Calculated properties

Within DFT-PBEsol, scheelite zirconium germanate is found to have a calculated minimum direct energy gap of 4.03 eV.
Within DFT-HSE06, wurtz-kesterite Ag2ZnSiS4 is found to have a calculated minimum direct energy gap of 3.07 eV and a calculated SOC-corrected band gap of 2.95 eV. In the lab, Ag2ZnSiS4 (Pc) shows an optical gap of 3.28 eV (at an unstated temperature, by diffuse reflectance spectroscopy) and an optical gap of 3.28 eV.
Na13Nb4O17 [P-1] was studied in DFT-HSE06, where its calculated minimum direct energy gap equals 4.17 eV.
CuMgBeAlS4 [Pc] was studied in DFT-r2SCAN, where its calculated minimum direct energy gap equals 3.34 eV.
ThTaN3 [Pm-3m] was studied in DFT-HSE06, where its calculated minimum direct energy gap equals 0.88 eV, its calculated SOC-corrected band gap equals 0.58 eV, its ρ equals 11.53 g/cm³ and its energy above the lowest-energy combination of other phases equals 239 meV per atom.
cesium telluride [Pnma] was studied in HSE06+D3, where its calculated minimum direct energy gap equals 2.79 eV, its calculated SOC-corrected band gap equals 2.65 eV, its ρ equals 4.75 g/cm³ and its energy above the lowest-energy combination of other phases equals -157 meV per atom.
Within DFT-HSE06, Hg3ZnS4 [P-43m] is found to have a calculated minimum direct energy gap of 1.04 eV.
wurtzite-derived zinc antimony nitride [Cmc21] was studied in DFT-HSE06, where its calculated minimum direct energy gap equals 1.53 eV and its calculated SOC-corrected band gap equals 1.53 eV. Experiment gives Zn2SbN3 (alloy, P63mc) a band gap of 1.55 eV (film, 4.25 K, near-band-edge photoluminescence).
Within DFT-HSE06, Na6Si2H5S4F [C2] is found to have a calculated minimum direct energy gap of 4.94 eV, a ρ of 1.85 g/cm³ and an energy above the lowest-energy combination of other phases of 55 meV per atom.
Zn4HfS6 [P2/m] was studied in DFT-HSE06, where its calculated minimum direct energy gap equals 1.31 eV.
InGaN2 [P-4m2] was studied in DFT-HSE06, where its calculated minimum direct energy gap equals 0.76 eV and its calculated SOC-corrected band gap equals 0.76 eV. Experiment gives In0.5Ga0.5N (alloy, wurtzite, P63mc) a band gap of 1.75 eV (film, 295 K, optical absorption).
Within DFT-HSE06, TiSn2O4 [P42/mbc] is found to have a calculated minimum direct energy gap of 1.99 eV and a calculated SOC-corrected band gap of 1.95 eV. When TiSn2O4 (P42/mbc) is measured, the optical gap is 1.5 eV (roughly, the onset of the photovoltage, at an unstated temperature, by surface photovoltage spectroscopy, on a powder) and the band gap is 1.5 eV (powder, surface photovoltage spectroscopy).
Within r²SCAN+rVV10, K2Na2TlHg2VS8 [P222] is found to have a calculated minimum direct energy gap of 1.62 eV.
Tl3Lu3WO12 [R3] was studied in DFT-HSE06, where its calculated minimum direct energy gap equals 3.39 eV.
Within DFT-HSE06, Be2SeS [I-42d] is found to have a calculated minimum direct energy gap of 3.67 eV, a calculated SOC-corrected band gap of 3.58 eV, a ρ of 3.43 g/cm³ and an energy above the lowest-energy combination of other phases of 10 meV per atom.
Within DFT-HSE06, InTaO3 [C2/m] is found to have a calculated minimum direct energy gap of 2.49 eV.
high-temperature hexagonal barium aluminate was studied in DFT-HSE06, where its calculated minimum direct energy gap equals 5.81 eV. Experimentally, BaAl2O4 (P63) has a band gap of 5.8 eV (approximate).
cubic double perovskite BYNO was studied in DFT-HSE06, where its calculated minimum direct energy gap equals 4.55 eV, its ρ equals 6.11 g/cm³ and its energy above the lowest-energy combination of other phases equals -46 meV per atom. Experimentally, it has a band gap of 3.8 eV (powder, diffuse reflectance) and a density of 6.11 g/cm³.
Within DFT-HSE06, magnesium niobate [I41/amd] is found to have a calculated minimum direct energy gap of 3.70 eV, a ρ of 4.45 g/cm³ and an energy above the lowest-energy combination of other phases of 48 meV per atom. In experiments on MgNb2O6 (Pbcn), the optical gap is 4.2 eV (single crystal, 15 K, optical absorption edge). In experiments on MgNb2O6 (magnocolumbite, Pbcn), the density is 4.99 g/cm³.
Cu2Ga2TeS3 [C2] was studied in DFT-HSE06, where its calculated minimum direct energy gap equals 1.77 eV and its calculated SOC-corrected band gap equals 1.73 eV.
PrLuO3 perovskite was studied in DFT-HSE06 (remark: 4f levels left out), where its calculated minimum direct energy gap equals 6.17 eV and its calculated SOC-corrected band gap equals 6.02 eV.
Within DFT-HSE06, YAl3C3 [Pbca] is found to have a calculated minimum direct energy gap of 0.64 eV and a calculated SOC-corrected band gap of 0.64 eV.
Within DFT-r2SCAN, monoclinic calcium gallate is found to have a calculated minimum direct energy gap of 3.57 eV.
Li3NbO4 [Pmn21] was studied in DFT-HSE06, where its calculated minimum direct energy gap equals 7.11 eV and its calculated SOC-corrected band gap equals 6.93 eV.
Within HSEsol, Fr2Si4O9 [P63/m] is found to have a calculated minimum direct energy gap of 6.88 eV, a ρ of 5.85 g/cm³ and an energy above the lowest-energy combination of other phases of 26 meV per atom.
CsPt2Se3 [R-3m] was studied in DFT-HSE06, where its calculated minimum direct energy gap equals 1.78 eV and its calculated SOC-corrected band gap equals 1.62 eV.
Within DFT-HSE06, ZrSn2O4 [P21/c] is found to have a calculated minimum direct energy gap of 2.99 eV, a calculated SOC-corrected band gap of 2.76 eV, a ρ of 5.35 g/cm³ and an energy above the lowest-energy combination of other phases of 55 meV per atom.
Within DFT-HSE06, Hf2SnO5 [C2/c] is found to have a calculated minimum direct energy gap of 3.60 eV and a ρ of 8.55 g/cm³.
PbSn2O6 [P42/mnm] was studied in DFT-HSE06, where its calculated minimum direct energy gap equals 1.66 eV and its calculated SOC-corrected band gap equals 1.69 eV.
Within DFT-HSE06, BaLu2S4 [Cmcm] is found to have a calculated minimum direct energy gap of 2.49 eV and a calculated SOC-corrected band gap of 2.16 eV.
HfGeSe3 [Pnma] was studied in DFT-HSE06, where its calculated minimum direct energy gap equals 1.33 eV and its calculated SOC-corrected band gap equals 1.27 eV.
Within DFT-HSE06, strontium metatantalate [P-31m] is found to have a calculated minimum direct energy gap of 6.06 eV. Experimentally, SrTa2O6 (orthorhombic, Pnma) has a band gap of 4.4 eV.